First-principles data

r²SCAN run on WReB (No. 69) finished: shear modulus G = 173.9 GPa, Young modulus = 452 GPa
r²SCAN+U+rVV10 run on VMo₃O₆ (No. 146) finished: mean atomic volume = 11.5 A^3/atom
r²SCAN run on TlAg₂O₃ (No. 12) finished: ΔH_f = -0.38 eV atom⁻¹
r²SCAN run on CsSrRh₄As₄ (No. 123) finished: shear modulus G = 34 GPa, Young modulus = 86 GPa
r²SCAN+rVV10 run on MnVO(PO4) (C2/c) (remark: the magnetic order is undecided) finished: net magnetization = 0.00 μB per atom
HSE06 run on Rb₂MgZnF₆ (No. 123) finished: computed band gap = 7.67 eV
r²SCAN+rVV10 run on CoMn₃Te₄ (No. 121) finished: ΔH_f = -0.39 eV atom⁻¹
r²SCAN run on Hf2N2Te (C2/c) finished: net magnetization = 0.00 μB per atom
optB86b-vdW run on NbSeI (F-43m) finished: ΔH_f = -0.77 eV atom⁻¹
r²SCAN run on Zr₃Te₄S (No. 166) finished: net magnetization = 0.00 μB per atom
r²SCAN+U run on Cs₂NiPdCl₆ (No. 164) finished: mean atomic volume = 26.2 A^3/atom
PBE+U run on BaCr₃O₆ (No. 12) finished: ρ = 4.55 g cm⁻³, N(E_F) = 0.25 per eV per atom
r²SCAN linear response, mean field run on CuWO₃F₂ (No. 9), transition: Néel finished: T_N^MFA (linear response) = 22 K
r²SCAN+D4 run on mercuric selenide (HgSe) (No. 15) finished: ΔH_f = -0.22 eV atom⁻¹; vs measured: HgSe (F-43m): formation enthalpy -0.24 eV/atom (298 K, thermochemical tables)
r²SCAN run on NaNbSe₂ (No. 194) finished: shear modulus G = 45 GPa, Young modulus = 110 GPa
r²SCAN run on RbLuMg₃Se₅ (No. 186) finished: mean atomic volume = 27.7 A^3/atom
r²SCAN run on Ti₅Ni₃ (No. 193) finished: net magnetization = 0.00 μB per atom
r²SCAN+D4 run on Ag2Se (P4/nmm) finished: mean atomic volume = 23.5 A^3/atom; vs measured: Ag2Se (P212121): volume 19.80 Å³/atom (diffraction)
r²SCAN+rVV10 run on KOsO3 (Fd-3m) finished: ρ = 6.69 g cm⁻³, E_compound − E_competing phases = 61 meV atom⁻¹, crystal binding energy relative to isolated atoms = 5.06 eV atom⁻¹
r²SCAN+rVV10 run on rock salt calcium telluride finished: mean atomic volume = 32.0 A^3/atom; vs measured: volume 31.93 Å³/atom (diffraction)
r²SCAN run on EuGdAs (No. 139) finished: net magnetization = 5.13 μB per atom
r²SCAN+U run on Ca2MnMoO6 (P-1) (remark: the magnetic order is undecided) finished: net magnetization = 0.00 μB per atom
r²SCAN run on MgZr₄Nb₅ (No. 123) finished: shear modulus G = 18 GPa, Young modulus = 52 GPa
r²SCAN run on Si₂B₂O₇ (No. 162) finished: ρ = 3.27 g cm⁻³, E_compound − E_competing phases = 240 meV atom⁻¹, crystal binding energy relative to isolated atoms = 6.35 eV atom⁻¹
HSE06 run on Cs₂KCuF₆ (No. 225) finished: computed minimum direct band gap = 4.32 eV
r²SCAN run on MgPdCuAu (No. 129) finished: ρ = 10.80 g cm⁻³, crystal binding energy relative to isolated atoms = 3.68 eV atom⁻¹, N(E_F) = 0.265 per eV per atom
r²SCAN run on HoGa₃ (No. 166) finished: incompressibility = 78 GPa
r²SCAN+U run on Rh2O3 (R-3c) finished: incompressibility = 251 GPa
PBEsol run on Sc₂TiCo₂ (No. 139) (remark: the magnetic order is undecided) finished: maximum atomic magnetic moment μ_max = 0.46 μ_B, saturation magnetic polarisation J_s = 0.00 T, absolute DOS spin polarization at E_F = 0.0 %, energy by which FM order is favored over the best competing order = -3 meV per magnetic atom
r²SCAN run on MnFePd₃ (No. 141) finished: net magnetization = 0.00 μB per atom
r²SCAN run on PdO2 (Pnnm), no spin finished: mean atomic volume = 10.4 A^3/atom
r²SCAN+D4 run on HgPtO2 (P21/c) finished: computed band gap = 0.84 eV